DFT results

[SevenNet-0+D3(BJ) (machine-learned potential)] anatase HfO2 (I41/amd): lowest optical phonon at the zone centre (negative if imaginary) = 105.9 cm⁻¹
[PBE] ordered NaTa₀.₅Nb₀.₅O₃ (No. 146), biaxially strained by +3% in the (0001) plane, cell otherwise fixed: lowest optical phonon at the zone centre (negative if imaginary) = 57.65 cm⁻¹
[MEAM (force field)] aluminum nitride (No. 194), uniaxially strained by +1.5% along [112̄0]: lowest optical phonon at the zone centre (negative if imaginary) = 120.4 cm⁻¹
[r2SCAN] TaAsBr, freestanding sheet: lowest optical phonon at the zone centre (negative if imaginary) = 98.47 cm⁻¹
[MACE-MPA-0 (machine-learned potential)] ordered In₀.₅Al₀.₅N (No. 156), uniaxial strain ∥ [0001]: +1.5%, transverse dimensions constant: lowest optical phonon at the zone centre (negative if imaginary) = 138.5 cm⁻¹
[PET-OMat-S (machine-learned potential)] rock-salt LaS (Fm-3m), +1% biaxial strain in the (001) plane: lowest optical phonon at the zone centre (negative if imaginary) = 238.2 cm⁻¹
[r2SCAN] niobium subcarbide (No. 164), (0001) in-plane biaxial strain of -1%: lowest optical phonon at the zone centre (negative if imaginary) = 157.5 cm⁻¹
[SevenNet-l3i5 (machine-learned potential)] Sr₂HfNbO₆ (No. 123): lowest optical phonon at the zone centre (negative if imaginary) = 31.98 cm⁻¹
[PBE+D3] beta-gallium(II) sulfide (No. 194), (0001) in-plane biaxial strain of -2.25%: lowest optical phonon at the zone centre (negative if imaginary) = 21.55 cm⁻¹
[PBE] GaAl₂N₃ (No. 71): lowest optical phonon at the zone centre (negative if imaginary) = 182.2 cm⁻¹, mean electronic relative permittivity = 6.033, long-wavelength refractive index (mean over directions) = 2.456 [lab value: GaAl2N3 (alloy, P63mc): refractive index 2.174 (film, in the basal plane, prism coupling at 632.8 nm)]
[PBEsol] hexagonal molybdenum phosphide, (0001) in-plane biaxial strain of -1.2%: lowest optical phonon at the zone centre (negative if imaginary) = 415.8 cm⁻¹
[SevenNet-l3i5 (machine-learned potential)] Sc₄O₄TeSe (No. 65): lowest optical phonon at the zone centre (negative if imaginary) = -94.60 cm⁻¹
[PBE] Cu2AlGaS4 (P-3m1): lowest optical phonon at the zone centre (negative if imaginary) = 24.49 cm⁻¹
[PBE] ordered Mg₀.₂₅Zn₀.₇₅S (No. 156), (0001) in-plane biaxial strain of +3% (remark: doubtful): lowest optical phonon at the zone centre (negative if imaginary) = 35.96 cm⁻¹
[Stillinger-Weber (force field)] Zn5S3SeTe (R3m): lowest optical phonon at the zone centre (negative if imaginary) = 44.29 cm⁻¹
[PBEsol] ordered AlAs₀.₅Sb₀.₅ (No. 160): lowest optical phonon at the zone centre (negative if imaginary) = 58.85 cm⁻¹
[PBE] Sb₂SeTe₂, freestanding sheet, strained -0.5% along both in-plane axes: lowest optical phonon at the zone centre (negative if imaginary) = 42.06 cm⁻¹
[PBEsol] lanthanum disilicate (No. 11): lowest optical phonon at the zone centre (negative if imaginary) = 59.77 cm⁻¹, mean electronic relative permittivity = 3.384, long-wavelength refractive index (mean over directions) = 1.840 [lab value: La2Si2O7 (phase not stated): refractive index 1.752 (at 589 nm, least principal value)]
[r2SCAN] Li₂IrGa (No. 216): lowest optical phonon at the zone centre (negative if imaginary) = 168.8 cm⁻¹
[PBE] sodium iron arsenide (No. 129) (remark: doubtful): lowest optical phonon at the zone centre (negative if imaginary) = 139.0 cm⁻¹
[r2SCAN] vacancy-ordered double perovskite cesium tin(IV) chloride: lowest optical phonon at the zone centre (negative if imaginary) = 49.40 cm⁻¹, mean electronic relative permittivity = 2.731, long-wavelength refractive index (mean over directions) = 1.652, birefringence (extraordinary less ordinary index) = 0.000 [lab value: refractive index 1.672 (cubic, at 589 nm)]
[MACE-MPA-0 (machine-learned potential)] RuNb₄VN₆ (No. 156): lowest optical phonon at the zone centre (negative if imaginary) = -59.53 cm⁻¹
[PBEsol] Sc₂CS (No. 156): lowest optical phonon at the zone centre (negative if imaginary) = 86.26 cm⁻¹
[MACE-MPA-0 (machine-learned potential)] Pt₃Ni₄Ge₃Si (No. 156): lowest optical phonon at the zone centre (negative if imaginary) = 25.76 cm⁻¹
[LDA] ordered In₀.₅Ga₀.₅P₀.₅As₀.₅ (No. 160), (0001) in-plane biaxial strain of -1.2%: lowest optical phonon at the zone centre (negative if imaginary) = 52.58 cm⁻¹
[PBEsol] ordered Hf₀.₇₅Ti₀.₂₅S₂, freestanding sheet, strained -1% along both in-plane axes: lowest optical phonon at the zone centre (negative if imaginary) = -57.73 cm⁻¹
[LDA] zinc germanium nitride (No. 160), (0001) in-plane biaxial strain of +0.8%: lowest optical phonon at the zone centre (negative if imaginary) = 123.2 cm⁻¹
[GFN1-xTB (tight binding)] Ge₂Si (No. 119), (001) in-plane biaxial strain of -1%: lowest optical phonon at the zone centre (negative if imaginary) = 67.63 cm⁻¹
[MACE-MPA-0 (machine-learned potential)] KYTiO₄ (No. 129): lowest optical phonon at the zone centre (negative if imaginary) = -68.89 cm⁻¹
[MACE-MPA-0 (machine-learned potential)] ordered Ta₀.₂₅Nb₀.₇₅ (No. 223): lowest optical phonon at the zone centre (negative if imaginary) = 72.43 cm⁻¹
[PBEsol] CsLa₂CAs (No. 99): lowest optical phonon at the zone centre (negative if imaginary) = -309.0 cm⁻¹
[PBE] ordered SrHf₀.₅Zr₀.₅O₃ (No. 225): lowest optical phonon at the zone centre (negative if imaginary) = -153.9 cm⁻¹